Computed values

In$_{4}$Ga$_{2}$As$_{3}$Sb$_{3}$ in P3m1, ε_[1$\bar{1}$00] = +0.5%, uniaxial by DFT (r2SCAN) => atomic volume 30.0 Å³ per atom
Na2SnTeO6 in R3, +2% uniaxial strain along [0001] by DFT (PBEsol) => atomic volume 13.4 Å³ per atom [expt.: unstrained Na2SnTeO6 (P21/c): volume = 11.35 Å³/atom (diffraction)]
ZrIr$_{2}$SSe$_{5}$ in Cm, under an applied pressure of 3 GPa by rVV10 => atomic volume 20.8 Å³ per atom
TaNi$_{5}$ in F$\bar{4}$3m, ε_[111] = -2.4%, uniaxial by HSEsol => atomic volume 11.1 Å³ per atom
ZrSe2Cl2 in C2/m by vdW-DF3-opt1 => atomic volume 24.2 Å³ per atom
InWN$_{3}$ in P2$_{1}$/m by MS0 => atomic volume 15.4 Å³ per atom
Hg$_{4}$CdS$_{5}$ in R3m by DFT (PBEsol) => atomic volume 25.2 Å³ per atom
In$_{3}$Al$_{2}$P$_{2}$As$_{3}$ in R3m, (0001) plane strained biaxially by -1% by DFT (r2SCAN) => atomic volume 24.7 Å³ per atom
K$_{2}$PbSnCl$_{6}$ in R3 by DFT-LDA => atomic volume 29.6 Å³ per atom
RbNa2TaSe4 in I-42m, at 2 GPa by PET-OMat-S (machine-learned potential) => atomic volume 30.0 Å³ per atom
TiB$_{3}$N$_{4}$ in Pm by hybrid DFT (HSE06) => atomic volume 7.7 Å³ per atom
Sr$_{3}$La$_{4}$O$_{9}$ in R3 by DFT (PBEsol) => atomic volume 18.2 Å³ per atom
Ca2BiSb2 in Immm by optB88-vdW => atomic volume 31.5 Å³ per atom
WGe in P4/nmm by DFT (r2SCAN) => atomic volume 15.2 Å³ per atom
KMg$_{4}$Sb$_{3}$ in R$\bar{3}$m by optB88-vdW => atomic volume 30.5 Å³ per atom
MgCu2SiSe4 in I-42m by HISS => atomic volume 22.0 Å³ per atom [expt.: MgCu2SiSe4 (Pmn21): volume = 21.98 Å³/atom (293 K, diffraction)]
Ti$_{2}$Ru$_{2}$NiCuAl$_{2}$ in P$\bar{4}$m2 by DFT (r2SCAN) => atomic volume 13.5 Å³ per atom
orthorhombic chromium monoboride by rev-vdW-DF2 => atomic volume 8.3 Å³ per atom [expt.: volume = 8.55 Å³/atom (diffraction)]
cooperite (platinum monosulfide), ε_[100] = -0.5%, uniaxial by WC => atomic volume 18.4 Å³ per atom [expt.: unstrained PtS (P42/mmc): volume = 18.36 Å³/atom (diffraction)]
Ga$_{2}$Al$_{2}$N$_{3}$P in Cmm2 by MS0 => atomic volume 12.9 Å³ per atom
V$_{5}$Ni in Cmmm, under an applied pressure of 6 GPa by DFT (r2SCAN) => atomic volume 12.4 Å³ per atom
Au$_{2}$HgCl$_{2}$Br$_{2}$ in C2 by PET-OMAD-S+D3(BJ) (machine-learned potential) => atomic volume 24.8 Å³ per atom
CaClI in C2/m, +1.5% uniaxial strain along [001] by HSE06+D3 => atomic volume 36.2 Å³ per atom
InGa$_{2}$AlP$_{4}$ in I$\bar{4}$2m by OFR2 => atomic volume 21.3 Å³ per atom